Calculated properties

compound & space group & system & experiment & functional & remark & result \\
\hline
perovskite praseodymium scandate & - & - & a = 5.78, b = 8.024, c = 5.607 Å (orthorhombic perovskite, Pnma setting, powder X-ray diffraction, on the paper's own axes) & MS2 & - & lattice parameter a 5.782 Å; unit-cell parameter b 8.046 Å; c 5.596 Å \\
spinel nickel chromite & Fd$\bar{3}$m & - & a = 8.318 Å (cubic, X-ray diffraction) & PBEsol & - & lattice parameter a 8.188 Å \\
TmAu$_{3}$ & Pmmn & - & - & r2SCANh & - & ΔH$_{f}$ -0.78 eV atom⁻¹ \\
orthorhombic beryllium silicon nitride & Pna2$_{1}$ & - & a = 2.869, c = 4.668 Å (mean value; basic cell, superstructure ignored, on the paper's own axes) & r2SCAN+D3 & - & lattice parameter a 4.954 Å; unit-cell parameter b 5.720 Å; c 4.656 Å \\
triphylite (lithium iron phosphate) & - & - & saturation moment per atom 0.6286 μB (orthorhombic olivine, single crystal, in a saturating field, 5 K, pulsed-field magnetization) & PBE+U & in its own antiferromagnetic order & magnetization M 0.00 μB/atom \\
α-titanium silicon carbide & - & - & - & optB88-vdW & - & stiffness matrix element C33 347 GPa; stiffness matrix element C44 147 GPa; stiffness matrix element C66 136 GPa \\
MnB4 & P21/c & - & MnB4 (C2/m): volume 7.33 Å³/atom (diffraction) & HSEsol & - & volume per atom 7.0 Å³ per atom \\
scheelite-type calcium molybdate & - & - & a = 5.226, c = 11.43 Å (scheelite, 298 K, X-ray diffraction) & AM05 & - & lattice parameter a 5.227 Å; c 11.397 Å \\
berndtite (tin disulfide) & P$\bar{3}$m1 & using the r2SCAN-rVV10 relaxed structure & bulk modulus 29 GPa (berndtite, single crystal, linear P-V fit to 5 GPa, static compression) & RPA & Reuss's bound; only a stand-in for this quantity & bulk modulus K 24 GPa \\
perovskite YTiO$_{3}$ & Pnma & - & ordered moment 0.753 μB (for Ti, the component along the 7.6 Å axis, at 2 K, by neutron diffraction, on a powder) & r2SCAN+D3 & - & Ti spin moment 0.65 μB \\
B20 iron monosilicide & - & - & FeSi (phase not stated): saturation moment per atom 0.1 μB (5 K, disordered alloy, per Fe atom, magnetisation measurements) & r2SCAN+D4 & in its own antiferromagnetic order & magnetization M 0.00 μB/atom \\
hexagonal lanthanum oxide & P$\bar{3}$m1 & - & - & vdW-DF-cx & - & rigidity modulus μ of the isotropic aggregate 44.8 GPa; E (polycrystalline average) 120 GPa; effective isotropic Poisson ratio 0.338; stiffness matrix element C11 214 GPa; stiffness matrix element C12 130 GPa; stiffness matrix element C13 87.0 GPa \\